DFT results

When RbH2PO2 (Pnma) is measured, the volume is 16.05 Å³/atom (298 K, diffraction). When RbH2PO2 (Pnma) is calculated with r2SCAN, the mean atomic volume is 15.9 A^3/atom.